DFT-LDA predicts that monoclinic Cd2K2S4Sr in C2/m has a computed band gap of 1.4 eV.

r2SCAN meta-GGA predicts that tetragonal CsHI2 in I4/mcm has a formation energy of -1.0 eV/atom.

DFT (PBEsol) predicts that orthorhombic Be2N3P in Cmc2_1 has a bulk modulus of 226 GPa.

DFT (PBEsol) gives Zn3PBrI2 in Pm (remark: without LO-TO splitting) a highest zone-center phonon of 390 cm-1.

DFT (PBEsol) gives Sc2Rh3In2 in R-3m a bulk modulus of 129 GPa.

GW (G₀W₀@HSE06) gives β-O3Te (-1.5% biaxial strain in the (11-20) plane) a computed band gap of 4.1 eV. When unstrained O3Te (R-3c) is measured, the band gap is 3.1 eV (reanalysis of a published diffuse reflectance spectrum).

HSE06 hybrid DFT gives rhombohedral BiNa2O6Ta in R3 (+1.6% biaxial strain in the (10-10) plane) a computed band gap of 2.5 eV.

r2SCAN+rVV10 predicts that trigonal Mo2NbSe2Te4 in P3m1 (at 4.5 GPa) has a change in volume of -8.755 %.

r2SCAN meta-GGA gives rock-salt MgTe (at 0.5 GPa) a volume of 26 Å³/atom. In experiments on MgTe (P63mc) at ambient pressure, the volume is 33.00 Å³/atom (diffraction).

DFT (PBEsol) predicts that Sc4HfTiIr6 in C2/m (+1% biaxial strain in the (100) plane) (remark: without LO-TO splitting) has a highest zone-center phonon of 292 cm-1.

HSE06 hybrid DFT predicts that monoclinic Al3AsP2 in Cm has a computed smallest direct gap of 2.274 eV and a hole mass (harmonic mean over directions) of 0.348 m_e.

PET-OMAD-S (machine-learned potential) gives cubic AuLaSn in F-43m a volume of 27 Å³/atom.

DFT (PBEsol) gives tetragonal Cl4K2S in I4/mmm a bulk modulus of 13 GPa.

HSE06 hybrid DFT gives orthorhombic H4NaPo4Rb3 in Imm2 a volume of 33 Å³/atom.

DFT (PBEsol) gives Li2Ni4As3P in Amm2 a longitudinal speed of sound in a polycrystal of 4.714 km/s, a transverse speed of sound in a polycrystal of 1.979 km/s and an elastic Debye temperature of 274.1 K.

DFT (PBEsol) predicts that tetragonal LaRhSn3 in I4mm has a lowest optical phonon at the zone centre (negative if imaginary) of 69.98 cm⁻¹, a resistivity from phonons at 300 K (in the basal plane) of 30.45 μΩ cm, a resistivity from phonons at 300 K (along c) of 28.65 μΩ cm, an electron-phonon coupling constant λ of 0.298 and an electrons' mean free path at 300 K of 8.533 nm.

r2SCAN+D3(BJ)-ATM gives rhombohedral AlGa3PSb3 in R3m a computed band gap of 0.0 eV.

r2SCAN meta-GGA predicts that tetragonal Ga2PSb in I-42d has a volume of 24 Å³/atom.

SG4 gives rhombohedral AlGeSb in R-3m a volume of 27 Å³/atom.

GW (G₀W₀@HSE06) gives MgV2O6 in C2/m (-2.4% uniaxial strain along [100]) (remark: doubtful: a label or description may not fit the structure that was computed) a computed band gap of 5.4 eV.

TASK predicts that tetragonal AlCuMg2Se4 in I-42m has an electron effective mass of 0.23 m_e.

DFT-LDA predicts that tetragonal Ag2GaGeSr in I4mm has a lowest optical phonon at the zone centre (negative if imaginary) of 53.93 cm⁻¹.

MS1 gives orthorhombic Ba2O6ScTa in Amm2 a computed band gap of 2.2 eV. As measured, Ba2O6ScTa (Fm-3m) has a band gap of 4.66 eV (powder, diffuse reflectance).

HSE12 predicts that monoclinic PbSSnTe in P2/m has a computed band gap of 0.2 eV.

HSE06 hybrid DFT predicts that tetragonal AsRu2SiSr in I4mm has a density of states within about 0.4 eV of the Fermi level of 0.350 states/eV per atom.

HSE03 predicts that gamma-CMo (-1% biaxial strain in the (0001) plane) has a computed band gap of 0.0 eV. In experiments on unstrained CMo (phase not stated), the band gap is 0 eV (a metal, no gap).

r2SCAN-L gives trigonal Al2InN3 in P3m1 (+1% uniaxial strain along [0001]) a volume of 12 Å³/atom.

HSE06 hybrid DFT predicts that trigonal BaCu2Te2 in P-3m1 (on the lattice of SrCu2Te2) (remark: doubtful: two programs disagree under PBEsol) has a computed band gap of 1.4 eV.

SCAN gives rhombohedral AlAsCdSe in R3m (-2% biaxial strain in the (0001) plane) a computed smallest direct gap of 1.497 eV.

HSE06 hybrid DFT predicts that tetragonal Al2CuMo in P4/mmm has a bulk modulus of 157 GPa.

MACE-MPA-0 (machine-learned potential) gives Cs3Au3P2 in R-3m (+2.25% uniaxial strain along [11-20], other dimensions held) an energy relative to the unstrained cell of -0.118 meV/atom and a uniaxial stress, positive in tension of 0.011 GPa.

r2SCAN meta-GGA gives tetragonal Ge2IrRu in P4/mmm a density of 12.94 g/cm³, a mean distance to the nearest neighbour of 2.629 Å, a lattice constant a of 3.074 Å, a lattice constant c of 5.957 Å and a mean distance from the Ir site to its 8 nearest neighbours of 2.647 Å.